DFT results

Mg2SSe (space group P-4m2) | revPBE+D3(BJ) (remark: doubtful: the cell isn't fully relaxed) | cell volume per atom 24.0 Å^3/atom
tetragonal Fe₂Co₆NiSi₃ (space group I4/mmm, #139), uniaxial strain ε = -1% along [100] | MACE-MPA-0 (machine-learned potential) | cell volume per atom 10.9 Å^3/atom
cubic tantalum(III) nitride | r2SCAN | cell volume per atom 10.7 Å^3/atom; vs observed: TaN (P6/mmm): volume = 11.28 Å³/atom (diffraction)
Ga3AlN4 (space group P-43m), -0.5% uniaxial strain along [111] | PBEsol | cell volume per atom 11.1 Å^3/atom